Computed values

[HSE06] orthorhombic-I zirconium(IV) oxide: theoretical minimum vertical gap between the valence and conduction bands = 5.52 eV [experiment: ZrO2 (monoclinic, P21/c): smallest direct gap 5.3 eV (electron energy loss spectroscopy)]
[HSEsol] orthorhombic ordered Al2Te0.5S2.5 (Imm2, no. 44): theoretical minimum vertical gap between the valence and conduction bands = 3.66 eV, density = 2.72 g/cm^3, signed distance to the hull of all other phases (positive above) = 35 meV atom⁻¹
[HSE06+D3] trigonal Tl2LuYO4 (P3m1, no. 156): theoretical minimum vertical gap between the valence and conduction bands = 2.74 eV, theoretical Eg^SOC = 2.57 eV, density = 9.38 g/cm^3, signed distance to the hull of all other phases (positive above) = 39 meV atom⁻¹
[HSE06] hexagonal RbMg(CO3)F (P-6c2, no. 188): theoretical minimum vertical gap between the valence and conduction bands = 6.92 eV, density = 3.18 g/cm^3, signed distance to the hull of all other phases (positive above) = 10 meV atom⁻¹
[r2SCAN] rhombohedral Sr2Cu2SnSe4 (R-3m, no. 166): theoretical minimum vertical gap between the valence and conduction bands = 1.22 eV
[HSE06] BiGeTe3 (R-3): theoretical minimum vertical gap between the valence and conduction bands = 0.83 eV, theoretical Eg^SOC = 0.15 eV
[r²SCAN+U+rVV10] VCl4 (P2/c): theoretical minimum vertical gap between the valence and conduction bands = 0.48 eV
[HSE06] orthorhombic Cs2KP (Pmmn, no. 59): theoretical minimum vertical gap between the valence and conduction bands = 1.36 eV
[HSE06] orthorhombic BaSc2Se4 (Cmcm, no. 63): theoretical minimum vertical gap between the valence and conduction bands = 1.79 eV
[r2SCAN] CuH2F4 (P21/c): theoretical minimum vertical gap between the valence and conduction bands = 1.63 eV
[PBE] half-Heusler TaCoSn (F-43m, no. 216): theoretical minimum vertical gap between the valence and conduction bands = 1.50 eV
[r2SCAN] monoclinic Mn5O8 (C2/m, no. 12): theoretical minimum vertical gap between the valence and conduction bands = 0.96 eV
[HSE06] ThSeBr2 (C2/m): theoretical minimum vertical gap between the valence and conduction bands = 2.77 eV
[HSEsol] orthorhombic Tl2Cd3Se4 (C222, no. 21): theoretical minimum vertical gap between the valence and conduction bands = 1.99 eV, density = 7.00 g/cm^3, signed distance to the hull of all other phases (positive above) = 112 meV atom⁻¹
[r²SCAN+D4] rhombohedral Sb(N3)3 (antimony(III) azide) (R-3, no. 148): theoretical minimum vertical gap between the valence and conduction bands = 3.10 eV
[HSE06] tetragonal Cs2BaSrSb2 (P4/nmm, no. 129): theoretical minimum vertical gap between the valence and conduction bands = 1.71 eV
[HSE06] tetragonal Cs2Rb2OCl2 (I4/mmm, no. 139): theoretical minimum vertical gap between the valence and conduction bands = 2.08 eV
[PBE] LuCu3S3 (C2/m): theoretical minimum vertical gap between the valence and conduction bands = 0.60 eV [experiment: LuCu3S3 (trigonal, P-3): band gap 1.5 eV (thermal gap from conductivity)]
[r2SCAN] hexagonal RbSnCl3 (rubidium trichlorostannate) (P63mc, no. 186), NM calculation: theoretical minimum vertical gap between the valence and conduction bands = 3.93 eV
[HSE06] rhombohedral KScS2 (R-3m, no. 166): theoretical minimum vertical gap between the valence and conduction bands = 3.72 eV, density = 2.67 g/cm^3, signed distance to the hull of all other phases (positive above) = -79 meV atom⁻¹
[HSE06] tetragonal Ba2InI3F2 (I4/mmm, no. 139): theoretical minimum vertical gap between the valence and conduction bands = 1.98 eV
[HSE06] orthorhombic SeBr2 (selenium(II) bromide) (Pnn2, no. 34): theoretical minimum vertical gap between the valence and conduction bands = 2.09 eV
[r2SCAN] rhombohedral Li4HgNiO4 (R-3m, no. 166): theoretical minimum vertical gap between the valence and conduction bands = 1.27 eV
[HSEsol] tetragonal K2MgSnSe4 (I-42m, no. 121): theoretical minimum vertical gap between the valence and conduction bands = 2.97 eV, density = 4.08 g/cm^3, signed distance to the hull of all other phases (positive above) = -15 meV atom⁻¹
[r²SCAN+rVV10] SrGdAgS3 (C2/m): theoretical minimum vertical gap between the valence and conduction bands = 1.98 eV
[r²SCAN+D4] trigonal Ag3SO4 (P-3, no. 147): theoretical minimum vertical gap between the valence and conduction bands = 2.46 eV
[HSE06] orthorhombic K2LiNbO4 (Cmc21, no. 36): theoretical minimum vertical gap between the valence and conduction bands = 5.49 eV
[HSEsol] tetragonal BaCd2P2 (I4/mmm, no. 139): theoretical minimum vertical gap between the valence and conduction bands = 0.74 eV, density = 5.88 g/cm^3, signed distance to the hull of all other phases (positive above) = 84 meV atom⁻¹ [experiment: BaCd2P2 (P-3m1): band gap 1.51 eV (extrapolated with Varshni's formula, for 0 K, by photoluminescence)]
[r2SCAN] monoclinic Ra3BaSi2O4 (P21/m, no. 11), NM calculation: theoretical minimum vertical gap between the valence and conduction bands = 0.99 eV
[r²SCANh] tetragonal Li3BiO4 (P42/mnm, no. 136): theoretical minimum vertical gap between the valence and conduction bands = 2.94 eV, theoretical Eg^SOC = 2.70 eV, density = 6.15 g/cm^3, signed distance to the hull of all other phases (positive above) = -38 meV atom⁻¹
[HSE06] orthorhombic TlNbO3 (thallium metaniobate) (Ima2, no. 46): theoretical minimum vertical gap between the valence and conduction bands = 2.48 eV
[HSE06] P2SeS2 (Cm): theoretical minimum vertical gap between the valence and conduction bands = 2.83 eV